Simulation summary

crystal, space group, system, lab value, method, remark, computed energy band gap [eV]
orthorhombic OsB2, -, "biaxially strained by +2% in the (001) plane, cell otherwise fixed", "unstrained OsB2 (Pmmn): band gap = 0 eV (a metal, no gap)", HSEsol, -, 0.00
CsRbK2Se2, P4mm, -, -, HSE06, -, 2.81
MoRu2Al, P4/mmm, -, -, LDA, -, 0.00
In2Al2P3As, R3m, lattice fixed to that of In2Ga2P3As, -, r2SCAN, -, 1.17
Ti2RhPtSi2, P-6m2, lattice fixed to that of Ti2RhPtGa2, -, MS-PBEl, -, 0.00
Ba2SiO4, Fddd, -, -, PBE0+SOC, -, 6.34
Cd4ZnSTe4, Cm, -, -, PBEsol, -, 0.59
Ta3In, P4/mmm, +1.6% strain applied along the [001] axis, -, HSE06, -, 0.00
NaAlGeO4, I-4, lattice fixed to that of NaGaGeO4, -, DD-RSH-CAM, -, 8.82
CsCl2, I4/mmm, -1.5% strain applied along the [100] axis, -, PBEsol, -, 2.51
InGa2AlO6, R-3, -, -, HSE06, -, 4.44
Sc2AlN3, Immm, +3.6% uniaxial strain along [010], -, LDA, -, 0.49
HgY, Pm-3m, -, -, LDA, -, 0.00
layered LiCoO2, R-3m, +3.6% uniaxial strain along [1-100], -, HSE06, -, 4.06
AgAl3P2Te2, P-4m2, -, -, DSH, -, 1.50
SrSn2Ge2, P-3m1, -, -, HSE06, -, 0.00
BaMn2Sb2, I4/mmm, -, "band gap = 0.41 eV (tetragonal ThCr2Si2-type, four-probe electrical resistivity)", HSE06, not the ground state; doubtful: it relaxed to a cell whose proportions differ from the given one's by over 8%, 0.00
In2Al2N3As, Cmm2, under 4.5 GPa pressure, -, HSE12, -, 0.18
HfZrSnTe6, P312, -, -, HSE06+D3(BJ), -, 0.00
In2Al3PAs4, I-4m2, under +1.2% shear between [001] and [100], -, HSE06, -, 1.78
SnZn4Se5, Imm2, "biaxial ε∥ = -0.5%, (001) plane", -, GLLB-SC, -, 1.72
PtSe2Cl6, P-1, -, -, HSE06+D3(BJ), -, 2.99
KCs2F3, I4/mmm, -, -, LDA (VWN), -, 2.73
InGa2Al2P5, Cm, -, -, r2SCAN0, -, 3.02
chalcopyrite AgGaS2, I-42d, "biaxial ε∥ = -3%, (110) plane", unstrained AgGaS2 (I-42d): band gap = 2.7 eV, HSE06, -, 2.34
Sc3In3Al2N8, P2/m, "-3% uniaxial deformation along [010], cell otherwise fixed", -, CAM-B3LYP, -, 6.13
MgAl2Se4, I-42m, -, -, GW (G0W0 from HSE06), -, 3.84
RbGaBiH, P3m1, -, -, HISS+SOC, doubtful: the gap is so narrow that the bands may be crossed or inverted, 0.07
MnCrB2, Amm2, -, -, HSE06, -, 0.00
BaAgBiTe3, P21/m, lattice fixed to that of BaAgBiSe3, -, MS2, -, 1.04
PbSnSeTe, R-3m, -, -, rev-vdW-DF2, -, 0.28
ScLiZnAl, F-43m, -, -, LDA, -, 0.00